{"compound": "TaSnS4", "space_group": "C2/m", "method": "r2SCAN+rVV10", "atomic volume [Å3/atom]": 22.0}
{"compound": "V2FrBr6", "space_group": "C2/m", "method": "r2SCAN+U+rVV10", "atomic volume [Å3/atom]": 35.7}
{"compound": "PbAl3Ga2Ba5", "space_group": "P-6m2", "method": "DFT (r2SCAN)", "atomic volume [Å3/atom]": 31.8}
{"compound": "Sn3CuY2", "space_group": "Fmmm", "method": "DFT (r2SCAN)", "atomic volume [Å3/atom]": 24.5}
{"compound": "Zn5CuSr2", "space_group": "Cmcm", "method": "DFT (r2SCAN)", "atomic volume [Å3/atom]": 21.1}
{"compound": "Sn2AuNiLa", "space_group": "P4/nmm", "method": "DFT (r2SCAN)", "atomic volume [Å3/atom]": 22.0}
{"compound": "Ga9Y2Ca", "space_group": "P4/mmm", "method": "DFT (r2SCAN)", "atomic volume [Å3/atom]": 19.3}
{"compound": "KCsPo4", "space_group": "P4/mmm", "method": "r2SCAN+rVV10", "atomic volume [Å3/atom]": 44.1}
{"compound": "N2H8S5", "space_group": "P21/c", "method": "r2SCAN+rVV10", "atomic volume [Å3/atom]": 12.8, "experimental value": "volume 13.35 Å³/atom (diffraction)"}
{"compound": "Al2Y2Ge3", "space_group": "C2/m", "method": "DFT (r2SCAN)", "atomic volume [Å3/atom]": 21.3}
{"compound": "ZnPd7Sb2Te2", "space_group": "I4/mmm", "method": "DFT (r2SCAN)", "atomic volume [Å3/atom]": 20.0}
{"compound": "NpGe3", "space_group": "Pm-3m", "method": "DFT (r2SCAN)", "atomic volume [Å3/atom]": 19.2}
{"compound": "Zn4CrV", "space_group": "F-43m", "method": "DFT (r2SCAN)", "atomic volume [Å3/atom]": 14.1}
{"compound": "MgNbNi2", "space_group": "P4/mmm", "method": "DFT (r2SCAN)", "atomic volume [Å3/atom]": 13.8}
{"compound": "Ra3AlO5", "space_group": "I4/mcm", "method": "DFT (r2SCAN)", "atomic volume [Å3/atom]": 18.3}
{"compound": "AlZn2AuCa", "space_group": "Imm2", "method": "DFT (r2SCAN)", "atomic volume [Å3/atom]": 19.4}
{"compound": "BaSr3Ca2Mo2O12", "space_group": "R3m", "method": "DFT (r2SCAN)", "atomic volume [Å3/atom]": 14.3}
{"compound": "WMo", "space_group": "P21/m", "method": "DFT (r2SCAN)", "atomic volume [Å3/atom]": 15.8}
{"compound": "Fe4NbTi", "space_group": "P-3m1", "method": "DFT (r2SCAN)", "atomic volume [Å3/atom]": 13.5}
{"compound": "tristrontium tellurate", "space_group": "P-1", "method": "DFT (r2SCAN)", "atomic volume [Å3/atom]": 14.5, "experimental value": "volume 14.36 Å³/atom (296 K, diffraction)"}
{"compound": "MnAgRbSe2", "space_group": "Cmme", "method": "r2SCAN+rVV10", "atomic volume [Å3/atom]": 26.6}
{"compound": "MoUO5", "space_group": "C2/c", "method": "r2SCAN+U", "atomic volume [Å3/atom]": 13.7, "experimental value": "MoUO5 (Pcca): volume 13.80 Å³/atom (293 K, diffraction)"}
{"compound": "Cr6DyGe6", "space_group": "Amm2", "method": "DFT (r2SCAN)", "atomic volume [Å3/atom]": 15.8}
{"compound": "Y2Ir3Al", "space_group": "R-3m", "method": "DFT (r2SCAN)", "atomic volume [Å3/atom]": 17.8}
{"compound": "Y3TlK4O8", "space_group": "R-3m", "method": "DFT (r2SCAN)", "atomic volume [Å3/atom]": 16.0}
{"compound": "La3NTe3", "space_group": "C2/m", "method": "r2SCAN+rVV10", "atomic volume [Å3/atom]": 31.5}
{"compound": "RbAcH2F6", "space_group": "C2/c", "method": "DFT (r2SCAN)", "atomic volume [Å3/atom]": 13.8}
{"compound": "Zn2IrSr", "space_group": "R3m", "method": "DFT (r2SCAN)", "atomic volume [Å3/atom]": 22.1}
{"compound": "GaSr2CsO4", "space_group": "Cmcm", "method": "DFT (r2SCAN)", "atomic volume [Å3/atom]": 17.9}
{"compound": "Li6HfZr2N6", "space_group": "P-31m", "method": "DFT (r2SCAN)", "atomic volume [Å3/atom]": 10.0}
{"compound": "CaBa2", "space_group": "R-3m", "method": "DFT (r2SCAN)", "atomic volume [Å3/atom]": 58.9}
{"compound": "Ir2Sc3", "space_group": "P-3m1", "method": "DFT (r2SCAN)", "atomic volume [Å3/atom]": 19.5}